First-principles data

Compound & Space group & System & Method & Remark & Volume [Å³ per atom] & measured \\
\hline
indium fluoride & Pm$\bar{3}$m & (110) biaxial strain, ε = -3% & GGA-PBE & - & 17.8 & unstrained InF3 (R-3c): volume = 15.19 Å³/atom (diffraction) \\
NbSSe & R3m & +0.8% biaxial strain in the (0001) plane & GFN1-xTB (tight binding) & - & 16.6 & - \\
nickel disilicide & Fm$\bar{3}$m & - & GGA-PBE & - & 13.5 & volume = 13.17 Å³/atom (diffraction) \\
Ni$_{3}$Ag$_{3}$Sn$_{2}$ & R3m & external pressure of 20 GPa & PET-OMat-S (machine-learned potential) & - & 14.1 & - \\
TiWO5 & Pm & -2.4% uniaxial strain along [001] & GGA-PBEsol & - & 11.7 & - \\
fcc thallium & - & - & GGA-PBEsol & - & 28.4 & Tl (P63/mmc): volume = 28.57 Å³/atom (297 K, diffraction) \\
ZrPt2Se6 & P-3m1 & - & PBE+D3(BJ) & - & 21.4 & - \\
Si2CGe & P3m1 & at 4 GPa & GFN1-xTB (tight binding) & - & 16.3 & - \\
PtMn & P4/mmm & (110) biaxial strain, ε = +1% & GGA-PBEsol & not the ground state & 14.6 & unstrained PtMn (P4/mmm): volume = 14.66 Å³/atom (diffraction) \\
Cd2MgSe3 & I-4m2 & - & PET-OMAD-S (machine-learned potential) & - & 27.5 & - \\
Zr$_{4}$CdAlC$_{2}$ & P$\bar{6}$m2 & - & GGA-PBE & - & 17.9 & - \\
cubic perovskite strontium titanate & - & (110) biaxial strain, ε = +2% & rigid-ion Morse (force field) & - & 12.4 & unstrained SrTiO3 (Pm-3m): volume = 11.91 Å³/atom (diffraction) \\
lithium tantalate & P4/mbm & - & r²SCAN & - & 11.4 & LiTaO3 (R3c): volume = 10.57 Å³/atom (293 K, diffraction) \\
Cd3SeTe2 & P3m1 & - & bond-order (force field) & - & 31.7 & - \\
TiHfCN & P4/mmm & (001) biaxial strain, ε = +1% & r²SCAN & - & 11.2 & - \\
ordered Hg$_{0.5}$Zn$_{0.5}$Se & P3m1 & - & LDA & - & 24.8 & - \\
ordered Hg$_{0.5}$Cd$_{0.5}$Se$_{0.25}$Te$_{0.75}$ & Pmmm & - & PET-OMat-S (machine-learned potential) & - & 27.8 & - \\
HfGeSi$_{4}$N$_{8}$ & Pm & (001) biaxial strain, ε = -2.4% & SevenNet-l3i5 (machine-learned potential) & - & 11.6 & - \\
diamond-cubic germanium & Fd$\bar{3}$m & - & PW91 & - & 23.9 & volume = 22.64 Å³/atom (298 K, diffraction) \\
MnRuNiGe & F-43m & - & MACE-MPA-0 (machine-learned potential) & - & 13.1 & - \\
ordered Mg$_{0.5}$Zn$_{0.5}$O & R3m & (0001) biaxial strain, ε = +0.8% & GGA-PBEsol & - & 12.0 & - \\
Mn$_{6}$O & P$\bar{3}$1m & +1% [0001] uniaxial strain & r²SCAN & - & 9.9 & - \\
α-germanium telluride & - & - & PET-OMat-S (machine-learned potential) & - & 28.3 & GeTe (Fm-3m): volume = 27.27 Å³/atom (diffraction) \\
CsRbO & F$\bar{4}$3m & - & GGA-PBE & - & 29.5 & - \\
W7Co & C2/m & - & SevenNet-0 (machine-learned potential) & not the ground state & 15.6 & - \\
PtWSe$_{2}$Te$_{2}$ & Pm & - & r2SCAN+rVV10 & - & 24.4 & - \\
Ti$_{3}$Ta$_{2}$Cu$_{5}$ & P3m1 & - & PET-OMat-S (machine-learned potential) & - & 15.1 & - \\
VNbN$_{2}$ & P$\bar{6}$m2 & (11$\bar{2}$0) biaxial strain, ε = +1% & PET-OMat-S (machine-learned potential) & - & 9.9 & - \\
hcp cadmium & - & - & PBEsol+D3(BJ) & - & 19.8 & volume = 21.59 Å³/atom (diffraction) \\
ordered Sc$_{0.75}$In$_{0.25}$N & C2/m & ordering with C2/m symmetry, 46% of pairs unlike & r²SCAN & - & 11.8 & - \\
15R-zinc sulfide & - & external pressure of 3 GPa & PBE+D3(BJ) & - & 18.8 & ZnS (15-layer polytype, R3m) at ambient pressure: volume = 19.85 Å³/atom (diffraction) \\
Ge$_{2}$SiN$_{4}$ & P2$_{1}$/m & (001) biaxial strain, ε = -0.75% & GGA-PBEsol & - & 11.6 & - \\